Formula & Symmetry & Case & Functional & Remark & Result & measured \\
\hline
Ti$_3$Ta$_3$Al$_2$C$_4$ & P-3m1 & - & r2SCAN meta-GGA & - & density of states within about 0.4 eV of the Fermi energy 0.297 states/eV per atom & - \\
In$_2$Ga$_4$SeS$_5$ & Cm & 2D sheet, N = 2 layers & PBEsol+D3(BJ) & - & calculated band-gap energy 1.4 eV & - \\
TiMoC$_2$ & R-3m & (11-20) surface plane, film thickness 9.1 Å & WC & - & workfunction 3.9 eV & - \\
CuZn2As2O8 & P-1 & (001) surface, 18.8 Å film & PBE+D3(BJ) & - & net magnetic moment μ 0.1 μB/atom & - \\
trirutile-type magnesium ditantalate & - & (001) surface plane, film thickness 4.6 Å & PET-OMat-S+D3(BJ) (machine-learned potential) & - & surface energy σ 2.8 J/m2 & - \\
copper germanium selenide & Cc & neutral vacancy on the Cu sublattice (V$_\text{Cu}$) (site 1 of 2), periodic cell with 36 atoms & r2SCAN meta-GGA & - & calculated HOMO-LUMO gap 0.000 eV & - \\
YCd$_4$SbO$_4$ & P4/mmm & - & DFT (PBEsol) & - & calculated band-gap energy 0.0 eV & - \\
WSeTe & P-6m2 & neutral Se antisite on the Te site (Se$_\text{Te}$), 24-atom cell, chemical potentials of the pure elements & PET-OMat-S (machine-learned potential) & doubtful: it includes the strain energy of another functional's geometry & formation enthalpy -0.8 eV & - \\
rock-salt silver(I) chloride & - & (001) surface plane, film thickness 21.8 Å & PBE0@PBE & - & IP 7.0 eV & AgCl (Fm-3m): ionisation energy 7.55 eV (UPS) \\
FeB-type YPt & - & - & DFT (PBE) & - & density of states within about 0.2 eV of the Fermi energy 0.583 states/eV per atom & - \\
chloromagnesite (magnesium dichloride) & - & 2D sheet, 1L & PBEsol+D3 & - & electron affinity (EA) 2.2 eV & - \\
YScGeSiO7 & P1 & - & DFT (PBE) & - & volume per atom 13 Å³/atom & - \\
Ag3Sn & Pmmn & (100) surface, 7.1 Å film & r2SCAN+D3(BJ) & - & density of states within about 0.2 eV of the Fermi energy 0.273 states/eV per atom & - \\
KO$_3$ & #140 & rubidium atom occupying a potassium lattice site (site 2 of 2), 1-in-8 replacement & DFT (PBE) & doubtful & density of states within about 0.4 eV of the Fermi energy 0.664 states/eV per atom & - \\
AgO4I & I-42m & (100) surface, 10.4 Å film & RPBE & - & electron affinity (EA) 6.0 eV & - \\
Ta$_2$W$_4$CN$_5$ & Cm & O substitutional on N (O$_\text{N}$) (site 2 of 5), 20% O doping & BLYP & - & density of states within about 0.4 eV of the Fermi energy 0.334 states/eV per atom & - \\
ThPd$_2$Si$_2$ & I4/mmm & (100) surface plane, film thickness 8.4 Å & PET-OMat-S (machine-learned potential) & - & surface energy σ 1.5 J/m2 & - \\
YScTa$_2$O$_8$ & P2 & W substitutional on Ta (W$_\text{Ta}$) (site 1 of 2), 1 out of 4 & DFT (PBEsol) & - & unit-cell parameter a 4.985 Å; b lattice parameter 5.589 Å; unit cell dimension c 5.158 Å; mean dopant–neighbour distance over the 6 closest atoms 1.984 Å; per-atom volume change ΔV/V$_0$ -1.110 % & - \\
CaAg & Cmcm & (010) surface, 17.1 Å film & r2SCAN meta-GGA & doubtful: it includes the strain energy of another functional's geometry & surface energy σ 0.6 J/m2 & - \\
Si$_3$C & P3m1 & - & DFT-LDA & - & density of states within about 0.4 eV of the Fermi energy 0.209 states/eV per atom & - \\
Co$_4$GeSi$_3$ & R3 & neutral vacancy on the Co sublattice (V$_\text{Co}$) (next to 6 Co, 1 Ge and 6 Si), 32-atom cell, chemical potentials of the pure elements & MACE-MPA-0 (machine-learned potential) & - & formation enthalpy 1.5 eV & - \\
rutile stannic oxide & P4$_2$/mnm & (110) surface plane, film thickness 13.5 Å & SCAN & doubtful: it includes the strain energy of another functional's geometry & surface energy σ 1.4 J/m2 & - \\
TiVO4 & P-421m & (100) surface, 6.8 Å film & vdW-DF-cx & - & net magnetic moment μ 0.2 μB/atom & - \\
ZnCdO$_2$ & P4/mmm & - & r2SCAN meta-GGA & - & B$_0$ 165 GPa & - \\
silver gallium ditelluride & I-42d & - & WC & - & B$_0$ 52 GPa & bulk modulus 41.21 GPa (powder) \\
AlNbO4 & Pnc2 & (010) surface, 6.9 Å film & DFT (PBEsol) & - & electron affinity (EA) 4.7 eV & - \\
pre-perovskite lead titanium oxide & - & In substitutional on Pb (In$_\text{Pb}$), 1 out of 8 & DFT (PBE) & - & calculated width of the largest electronic gap close to E$_F$ 1.325 eV; calculated HOMO-LUMO gap 0.470 eV & - \\
ZnWO4 & P2/c & (001) surface, 7.5 Å film & HSE06@PBE & - & electron affinity (EA) 4.2 eV & - \\
Ru$_2$PAs & Pmc2$_1$ & (010) surface plane, film thickness 13.0 Å & DFT (PBEsol) & - & workfunction 4.1 eV & - \\
MoSi$_3$C$_4$ & P3m1 & (11-20) surface plane, film thickness 4.7 Å & vdW-DF-C09 & - & calculated band-gap energy 0.0 eV & - \\
LaNiPt4 & Cmmm & - & SevenNet-l3i5 (machine-learned potential) & - & volume per atom 18 Å³/atom & - \\
Zn$_2$PBr & R3m & - & PET-OMAD-S+D3(BJ) (machine-learned potential) & - & Hill-averaged shear modulus G$_H$ 17.75 GPa; E$_{VRH}$ 46.90 GPa; stiffness matrix element C11 106.8 GPa; stiffness matrix element C12 52.45 GPa; stiffness matrix element C13 14.63 GPa; stiffness matrix element C33 54.82 GPa & - \\